{"compound": "MoReP₂Cl₂", "space_group": "Cm", "system": "-4.5% biaxial strain in the (100) plane", "method": "PBE", "average DOS within approximately ±0.2 eV of the Fermi level [states/eV per atom]": 0.483}
{"compound": "SnS₂", "system": "free-standing 2D crystal", "method": "LDA", "calculated lowest direct bandgap [eV]": 1.759}
{"compound": "GeSn₃O₄", "space_group": "P4mm", "system": "at 3 GPa", "method": "HSE06@PBE", "calculated band gap Eg [eV]": 0.6}
{"compound": "HfWSe₅", "space_group": "I4mm", "system": "at 1 GPa", "method": "PBE", "average DOS within approximately ±0.2 eV of the Fermi level [states/eV per atom]": 0.572}
{"compound": "NaLiIr2O4", "space_group": "P2/m", "system": "-2.4% biaxial strain in the (010) plane", "method": "PBE", "total energy per atom referenced to zero strain [meV per atom]": 9.533, "mean in-plane stress (negative in compression) [GPa]": -5.869}
{"compound": "In5PAs2Sb2", "space_group": "R3m", "method": "PET-OMat-S (machine-learned potential)", "Hill-averaged shear modulus GH [GPa]": 21.18, "Hill Young's modulus EH [GPa]": 54.61, "C11 [GPa]": 73.72, "C12 [GPa]": 28.48, "C13 [GPa]": 25.08, "C33 [GPa]": 83.55}
{"compound": "Bi₂TiFeO₆", "space_group": "Amm2", "system": "-4.5% biaxial strain in the (001) plane", "method": "MACE-MPA-0 (machine-learned potential)", "volume per atom [Å3/atom]": 15}
{"compound": "TaW₂Mo₂", "space_group": "Cm", "method": "EAM (force field)", "Hill-averaged shear modulus GH [GPa]": 121.2, "Hill Young's modulus EH [GPa]": 315.2, "VRH Poisson's ratio": 0.300, "longitudinal acoustic velocity (polycrystalline average) [km/s]": 5.284, "vt (polycrystal) [km/s]": 2.825, "θD^el [K]": 371.4}
{"compound": "MgSiN2", "space_group": "R3m", "system": "-3% biaxial strain in the (0001) plane", "method": "PET-OMat-S+D3(BJ) (machine-learned potential)", "remark": "without LO-TO splitting", "highest phonon wavenumber at q = 0 (without LO–TO splitting) [cm-1]": 1084, "observed": "unstrained MgSiN2 (wurtzite-derived orthorhombic, Pna21): highest zone-centre phonon = 1026 cm⁻¹ (powder, Raman)"}
{"compound": "Ti₂AlN₃", "space_group": "C2/m", "method": "PET-OMat-S (machine-learned potential)", "bulk elastic modulus [GPa]": 262}
{"compound": "BiTeCl", "space_group": "P6₃mc", "system": "+1.6% biaxial strain in the (0001) plane", "method": "PBE+D3(BJ)", "remark": "doubtful", "static εr": 26}
{"compound": "Mg3Zn3S5Te", "space_group": "P3m1", "method": "GLLB-SC", "calculated band gap Eg [eV]": 1.2}